| compound | symmetry | case | functional | remark | result | observed |
|---|---|---|---|---|---|---|
| rock-salt PbTe | Fm-3m | (001) surface, 16.4 Å film | DFT (PBEsol) | - | γ<sub>surf</sub> 0.3 J/m^2 | - |
| Ta<sub>2</sub>YLaO<sub>8</sub> | C2 | - | DFT-LDA | - | formation energy -3.6 eV/atom | - |
| AgKTe | P4/nmm | neutral tellurium-on-silver antisite defect (TeAg), 24-site supercell | DFT (PBEsol) | - | average outward movement of the atoms coordinating the defect site 0.224 Å; greatest distance moved by any host atom 0.627 Å | - |
| Mo<sub>2</sub>Ta (001) surface | Cmcm | film thickness 6.7 Å | DFT (PBEsol) | - | γ<sub>surf</sub> 3.2 J/m^2 | - |
| BNbO4 | I41/amd | (110) surface, 8.7 Å film | DFT-LDA | - | conduction band minimum below the vacuum level 5.4 eV | - |
| SnMg<sub>2</sub>SiN<sub>4</sub> | I-4 | - | HSE06@PBE | - | theoretical largest gap near E<sub>F</sub> 3.389 eV; theoretical energy gap between occupied and unoccupied states 3.389 eV | - |
| beta-Si3N4 | P63/m | (0001) surface, 4.4 Å film | HSE06 hybrid DFT | - | ionization potential 6.6 eV | - |
| CoIr2 | P-3m1 | (0001) surface, 12.7 Å film | WC | doubtful | magnetic moment per atom 0.6 Bohr magnetons per atom | - |
| Ga<sub>2</sub>PAs (11-20) surface | P3m1 | film thickness 5.9 Å | HSE06@PBE | - | ionization potential 5.8 eV | - |
| Ti<sub>2</sub>SiTe<sub>6</sub> (010) surface | C2/m | film thickness 3.6 Å | PET-OMat-S (machine-learned potential) | - | γ<sub>surf</sub> 0.2 J/m^2 | - |
| tungsten mononitride | P6<sub>3</sub>mc | - | DFT (PBEsol) | - | volume per atom 12 Å^3/atom | WN (P-6m2): volume = 10.23 Å³/atom (diffraction) |
| WMoSe4 | - | Sb substituting for Se (next to 2 Mo and 1 W) in a sheet, 1 in 24 | r2SCAN meta-GGA | doubtful: it includes the strain energy of another functional's geometry | energy of substitution 2.2 eV | - |
| Li<sub>4</sub>SSe | R-3m | - | HSE06 hybrid DFT | - | theoretical E<sub>gap</sub> 3.9 eV | - |
| AlInY<sub>6</sub>N<sub>8</sub> | C2/m | neutral yttrium vacancy (VY) (site 3 of 3), 32-site supercell | HSE03 | - | theoretical largest gap near E<sub>F</sub> 1.397 eV; theoretical energy gap between occupied and unoccupied states 0.000 eV; highest spin magnetic moment among all atomic sites 0.401 μB | - |
| TaWMo4P6 | Pmm2 | - | DFT (PBEsol) | - | length of lattice vector a 3.217 Å; length of lattice vector b 9.613 Å; c lattice constant 5.580 Å | - |
| ZnCdHg10Te12 | P1 | - | PET-OMAD-S (machine-learned potential) | - | transverse sound velocity v<sub>t</sub> of the polycrystalline aggregate 1.232 km/s; elastic-constant Debye temperature T<sub>D</sub> 132.7 K | - |